Computed values

Formula; Symmetry; System; Method; Result; measured
InSe; -; sheet; PBE0@PBE; computed bandgap energy 2.71 eV; -
ScZrRu3Ni3; P-4m2; at 7.5 GPa; DFT-r2SCAN; computed bandgap energy 0.00 eV; -
B1 TaC; -; -; AM05; volume 10.9 A^3/atom; volume = 11.04 Å³/atom (diffraction)
AgTe3; Im-3m; -; SCAN; computed bandgap energy 0.00 eV; AgTe3 (phase not stated): band gap = 0 eV (a metal, no gap)